First-principles data

HfN (P63/mmc) / DFT (PBE) / lowest optical phonon at the zone centre (negative if imaginary): 124.9 cm⁻¹
SiSn (F-43m) / PET-OMat-S (machine-learned potential) / energy of formation: 0.15 eV per atom
diamond cubic Si / TPSS / calculated smallest direct gap: 2.820 eV [lab value: smallest direct gap = 3.4 eV (298 K, at Γ)]
WGeSi (Amm2, No. 38), +2% uniaxial strain along [010] / AM05 / energy relative to the unstrained cell: 7.207 meV/atom / uniaxial stress, positive in tension: 8.165 GPa
SiGe (P63/mmc) / r2SCAN meta-GGA (remark: doubtful) / density of states within about 0.2 eV of the Fermi level: 0.314 states/eV per atom
WZrS₃Se (P3m1, No. 156), at 6 GPa / GFN1-xTB (tight binding) / density of states within about 0.2 eV of the Fermi level: 0.456 states/eV per atom
HfMoAs₂O₂ (C2/m, No. 12) / r2SCAN meta-GGA / energy of formation: -1.53 eV per atom
ordered Sn₀.₇₅Si₀.₂₅O₂ (R3̄, No. 148), +3% uniaxial strain along [11-20] / mBJ (remark: doubtful) / hole mass (harmonic mean over directions): 2.295 m_e
Pb₃S₂Se (P31m, No. 157) / HSE06@PBE / calculated band gap: 1.67 eV
Y₄HfZrO₁₀ (Amm2, No. 38), +2.25% biaxial strain in the (100) plane / DFT (PBE) / mean electron mass: 0.55 electron masses
BaSrHf₂O₆ (Pmm2, No. 25) / DFT (PBE) / volume: 14.6 Å³ per atom
Na₃TaNb₂O₉ (P3̄m1, No. 164), +3% biaxial strain in the (0001) plane, other dimensions held / DFT (PBE) / mean in-plane stress, positive in tension: 11.12 GPa
SiWO₅ (Pm, No. 6) / DFT (PBEsol) / volume: 13.5 Å³ per atom
ordered MoS₁.₅Se₀.₅, nanosheet / HSEsol / calculated smallest direct gap: 2.224 eV
W₂MoSi₆ (C222, No. 21) / PET-OMat-S+D3(BJ) (machine-learned potential) / lowest optical phonon at the zone centre (negative if imaginary): 147.7 cm⁻¹
ordered Sn₀.₃Si₀.₇ (R3m, No. 160), +0.75% biaxial strain in the (0001) plane / DFT (PBEsol) / strain normal to the (0001) plane: -0.342 %
Ba (P6/mmm, No. 191) / DFT (PBEsol) (remark: doubtful) / volume: 57.5 Å³ per atom [lab value: Ba (Im-3m): volume = 63.44 Å³/atom (300 K, diffraction)]
Fe₂Co₆NiSi₃ (I4/mmm, No. 139) / MACE-MPA-0 (machine-learned potential) / shear modulus (Hill average): 72.39 GPa / Young's modulus (Hill average): 196.8 GPa / elastic constant C11: 387.0 GPa / elastic constant C12: 96.84 GPa / elastic constant C13: 215.8 GPa / elastic constant C33: 266.5 GPa
Sr₂NbTiO₆ (P4/mmm, No. 123) / AM05 / calculated band gap: 0.00 eV
SiGe3 (P-6m2) / DFT (PBEsol) / density: 4.646 g/cm³ / mean distance to the nearest neighbour: 2.412 Å / lattice constant a: 3.953 Å / lattice constant c: 12.99 Å / mean distance from the Si site to its 4 nearest neighbours: 2.404 Å
Cd₄Hg₂SeTe₅ (P3m1, No. 156) / Stillinger-Weber (force field) / elastic constant C44: 17.23 GPa
PbGeF₈ (C2/m, No. 12) / PET-MAD-S 1.6+D3(BJ) (machine-learned potential) (remark: without LO-TO splitting) / top optical phonon: 789 cm⁻¹
NiCuAl₅ (Cm, No. 8) / r2SCAN meta-GGA / volume: 14.3 Å³ per atom
HfZrGe2O8 (Amm2), on the lattice of HfZrTi2O8 / DFT (PBEsol) / calculated band gap: 0.80 eV
ThGa (Cmcm) / PET-OMat-S (machine-learned potential) / shear modulus (Hill average): 35.61 GPa / Young's modulus (Hill average): 92.37 GPa / Poisson's ratio (Hill average): 0.297 / longitudinal speed of sound in a polycrystal: 3.569 km/s / transverse speed of sound in a polycrystal: 1.918 km/s / elastic Debye temperature: 215.6 K
Ga₂NI (P3m1, No. 156) / rVV10 / lattice constant a: 3.328 Å / lattice constant c: 37.53 Å / density: 5.174 g/cm³ / mean distance to the nearest neighbour: 2.528 Å
monoclinic HfO2 (P21/c) / DFT (PBE) / hole mass (harmonic mean over directions): 2.472 m_e
Ru₃PtNi₃Ge₄ (P3m1, No. 156), -0.75% biaxial strain in the (0001) plane / DFT (PBEsol) / strain normal to the (0001) plane: 0.854 %
AlScO₃ (P3m1, No. 156) / DFT (PBE) (remark: doubtful) / hole mass (harmonic mean over directions): 3.193 m_e
YNbO₄ (Imm2, No. 44) / DFT (PBE) / mean electron mass: 1.17 electron masses
Ru2Rh (C2/c) / TPSS / density of states within about 0.2 eV of the Fermi level: 0.842 states/eV per atom
In₄AlP₃Sb₂ (Cm, No. 8) / PET-OMat-S (machine-learned potential) / volume: 28.7 Å³ per atom